First-principles data

| Crystal | Space group | System | Functional | Remark | Result | experiment |
|---|---|---|---|---|---|---|
| K₅RbAu₄BrCl | Imm2 | - | r2SCAN+D4 | doubtful | average high-frequency dielectric constant 4.689; isotropically averaged refractive index n(λ → ∞) 2.166 | - |
| KHI₂ | I4/mcm | - | r2SCAN+D3(BJ)-ATM | - | average high-frequency dielectric constant 3.325; isotropically averaged refractive index n(λ → ∞) 1.823; birefringence (ne − no) -0.267 | - |
| Li₇O₂I₃ | I4/mmm | - | DFT (LDA) | - | average high-frequency dielectric constant 4.138; isotropically averaged refractive index n(λ → ∞) 2.034 | - |
| Sr3NF3 | Pm-3m | - | DFT-PBEsol | doubtful | average high-frequency dielectric constant 3.725; κl,avg (300 K) 4.893 W m⁻¹ K⁻¹; mean phonon thermal conductivity κph at 300 K, excluding phonon-isotope scattering 4.900 W m⁻¹ K⁻¹; isotropically averaged refractive index n(λ → ∞) 1.930 | - |
| Rb₂NaLi₃H₆ | C2 | - | r2SCAN+D3(BJ) | - | average high-frequency dielectric constant 3.059; isotropically averaged refractive index n(λ → ∞) 1.749 | - |
| CdZn₅SSe₅ | Pm | same cell size and shape as MgZn₅SSe₅ | DFT-PBEsol | doubtful | average high-frequency dielectric constant 7.286; isotropically averaged refractive index n(λ → ∞) 2.699 | - |
| Rb₂NaLiBr₄ | P4mm | - | DFT-PBEsol | - | average high-frequency dielectric constant 2.721; isotropically averaged refractive index n(λ → ∞) 1.649; birefringence (ne − no) -0.022 | - |
| In2SbGaAlAs5 | Cm | - | DFT (r2SCAN) | doubtful | average high-frequency dielectric constant 15.10; isotropically averaged refractive index n(λ → ∞) 3.886 | - |
| CuYGeS₄ | I4̄ | - | DFT-PBEsol | doubtful | average high-frequency dielectric constant 9.668; isotropically averaged refractive index n(λ → ∞) 3.109 | - |
| MgN₆ | Fddd | - | DFT (r2SCAN) | doubtful: a label or description may not fit the structure that was computed | average high-frequency dielectric constant 2.269 | - |
| CaAl₂Te₄ | P4/nbm | - | DFT-PBEsol | doubtful | average high-frequency dielectric constant 8.822; isotropically averaged refractive index n(λ → ∞) 2.970 | - |
| Ba₂SeS₂ | C2/m | - | DFT-PBEsol | - | average high-frequency dielectric constant 6.348; isotropically averaged refractive index n(λ → ∞) 2.520 | - |
| Al₂S₂Te | I4₁md | - | r2SCAN+D4 | - | average high-frequency dielectric constant 5.167; isotropically averaged refractive index n(λ → ∞) 2.273; birefringence (ne − no) -0.051 | - |
| SiO₂ | P6₃22 | under +3.38% shear between [112̄0] and [11̄00] | r2SCAN+D4 | doubtful: the cells may differ in a second way, such as a distortion that only some of them made, so their differences needn't come from the stated change | average high-frequency dielectric constant 2.108 | unstrained SiO2 (amorphous): electronic permittivity = 2.13 (293 K, square of refractive index) |
| InGa₂Al₃As₆ | P3m1 | same cell size and shape as InGa₂Al₃P₆ | DFT (r2SCAN) | doubtful | average high-frequency dielectric constant 9.052; isotropically averaged refractive index n(λ → ∞) 3.009 | - |
| RbGaBrCl₂ | P1 | - | r2SCAN+D3(BJ)-ATM | - | average high-frequency dielectric constant 2.635; isotropically averaged refractive index n(λ → ∞) 1.623 | - |
| IrGaS | Pmn2₁ | - | SOGGA | doubtful | average high-frequency dielectric constant 20.14; isotropically averaged refractive index n(λ → ∞) 4.488 | - |
| NaLiMgTe₂ | I4̄m2 | - | DFT-PBEsol | - | average high-frequency dielectric constant 5.775; isotropically averaged refractive index n(λ → ∞) 2.403 | - |
| Pb₂MgSSe₂ | Imm2 | ε_[100] = -0.75%, uniaxial | DFT-PBEsol | doubtful | average high-frequency dielectric constant 13.70; isotropically averaged refractive index n(λ → ∞) 3.701 | - |
| ZnGeN₂ | R3̄m | - | DFT-PBEsol | doubtful | average high-frequency dielectric constant 8.716; κl,avg (300 K) 6.014 W m⁻¹ K⁻¹; κph(300 K) perpendicular to the c axis 7.150 W m⁻¹ K⁻¹; lattice contribution to the c-axis thermal conductivity at 300 K 3.741 W m⁻¹ K⁻¹; mean phonon thermal conductivity κph at 300 K, excluding phonon-isotope scattering 6.109 W m⁻¹ K⁻¹; isotropically averaged refractive index n(λ → ∞) 2.952 | ZnGeN2 (alloy, P63mc): refractive index = 2.35 (film, at 632.8 nm, rutile prism coupling) |
| Sr₃CaN₂Br₂ | R3̄m | - | DFT-PBEsol | doubtful | average high-frequency dielectric constant 5.456; isotropically averaged refractive index n(λ → ∞) 2.336 | - |
| Ca₂S₅O | C2 | - | BLYP | doubtful | average high-frequency dielectric constant 5.352; isotropically averaged refractive index n(λ → ∞) 2.313 | - |
| RbCl₂ | I4/mmm | same cell size and shape as CsCl₂ | HLE16 | - | average high-frequency dielectric constant 2.414; isotropically averaged refractive index n(λ → ∞) 1.554; birefringence (ne − no) 0.618 | - |
| B1 ZnO | - | - | r2SCAN+D4 | - | average high-frequency dielectric constant 4.739; isotropically averaged refractive index n(λ → ∞) 2.177; birefringence (ne − no) 0.000 | ZnO (hexagonal, P63mc): size of the birefringence = 0.016 (at 589 nm); ZnO (wurtzite, P63mc): electronic permittivity = 3.73 (300 K, square of refractive index), refractive index = 2.008 (one of two listed values) |
| Zn₃InAlSeS₅ | R3 | - | DFT (r2SCAN) | - | average high-frequency dielectric constant 5.374; isotropically averaged refractive index n(λ → ∞) 2.318; birefringence (ne − no) 0.023 | - |
| BaGa₂O₄ | P2₁ | - | r2SCAN+D4 | - | average high-frequency dielectric constant 3.221; isotropically averaged refractive index n(λ → ∞) 1.795 | - |
| Li₂BeSiSe₄ | I4̄ | - | r2SCAN+D3(BJ) | - | average high-frequency dielectric constant 5.002; isotropically averaged refractive index n(λ → ∞) 2.236; birefringence (ne − no) 0.056 | - |
| HgMg₃TeSe₃ | R3m | - | DFT (LDA) | doubtful | average high-frequency dielectric constant 6.742; isotropically averaged refractive index n(λ → ∞) 2.596 | - |
| Pb₂ZnSeTe₂ | I4̄m2 | - | DFT-PBEsol | doubtful | average high-frequency dielectric constant 10.21; isotropically averaged refractive index n(λ → ∞) 3.195 | - |
| δ-TaNO | - | under biaxial strain of -0.75% in the (001) plane | DFT (LDA) | - | average high-frequency dielectric constant 7.632; isotropically averaged refractive index n(λ → ∞) 2.763; birefringence (ne − no) -0.119 | - |
| NaO₂Cl | C2/c | ε_[001] = +1%, uniaxial | DFT (LDA) | - | average high-frequency dielectric constant 2.746; isotropically averaged refractive index n(λ → ∞) 1.657 | - |
| ordered SrSe₀.₂₅S₀.₇₅ | Cmmm | - | DFT-PBEsol | - | average high-frequency dielectric constant 4.991; isotropically averaged refractive index n(λ → ∞) 2.234 | - |